Simulation summary

BaSr2ZnO4 in Cmcm, (100) surface plane, outermost layer BaSr2ZnO4, subsurface BaSr2ZnO4 / r²SCAN / surface energy σ 1.13 J m-2
Bi2OSe2 in P4/nmm, (102) surface plane, outermost layer Se, subsurface Se and O, from the bulk band edges / r2SCAN+rVV10 / E_vac − E_VBM 5.92 eV
Sc3MgRu2 in P4/mmm, (100) surface, ending in MgRu2 over 3 Sc / r²SCAN / work function Φ 3.86 eV
NbAs in I41md, dilute Mn solute / r²SCAN (remark: it replaces Nb; with a chemical potential of -1.35 eV for the replaced atom) / solution enthalpy referenced to the pure solute element 0.51 eV
BiCuPdSe3 in P212121, nickel substituting for copper (NiCu), growth conditions giving the lowest defect formation energy / r2SCAN with HSE06 band edges (remark: further charges may be stable) / formation energy (charge +3, Fermi level at VBM) 0.51 eV / formation energy (charge +1, Fermi level at VBM) -0.24 eV / formation energy (charge 0, Fermi level at VBM) 0.41 eV / formation energy (charge -1, Fermi level at VBM) 1.29 eV
LiV2O4 in Fd-3m / r²SCAN / volume 9.9 Å³ per atom; vs lab value: volume 10.00 Å³/atom (295 K, diffraction)
Nb3SBr7 in P3m1, chlorine substituting for bromine (ClBr), Wyckoff position 3d (0.83, 0.17, 0.73), growth conditions most favorable for the defect / r2SCAN+rVV10 with HSE06 band edges / E_form (EF at midgap) 0.06 eV
MnInF3 in P-1, (010) surface plane, outermost layer 2 F, subsurface Mn / r2SCAN+U+rVV10 / Mn magnetic moment (topmost sites, within atomic spheres) 4.11 μ_B
ZB InP, interstitial hydrogen atom adjacent to oxygen substituting for phosphorus (H_i–O_P) / r²SCAN (remark: O_P–H_i(0) has rearranged away from the named sites) / metastable (0/1+) thermodynamic transition level above the valence band edge 0.51 eV
AgCd2AlTe4 in I-42m, (110) surface, ending in Te over 2 Cd, from the bulk band edges / HSE06 / E_vac − E_VBM 5.76 eV
AgZn2AlTe4 in I-42m, aluminum monovacancy (VAl) / HSE06 (remark: further charges may be stable) / (1−/0) thermodynamic transition level above the valence band edge 0.70 eV / (1−/0) thermodynamic transition level below the conduction band edge 1.38 eV / (2−/1−) thermodynamic transition level above the valence band edge 0.97 eV / (2−/1−) thermodynamic transition level below the conduction band edge 1.11 eV / (3−/2−) thermodynamic transition level above the valence band edge 1.33 eV / (3−/2−) thermodynamic transition level below the conduction band edge 0.75 eV
zincblende AlAs, oxygen substituting for arsenic adjacent to oxygen substituting for arsenic (OAs–OAs) / HSE06 (remark: the host may rearrange around O_As–O_As(-2)) / E_bind for n-type limit, EF = Ec (> 0 is attractive) 0.45 eV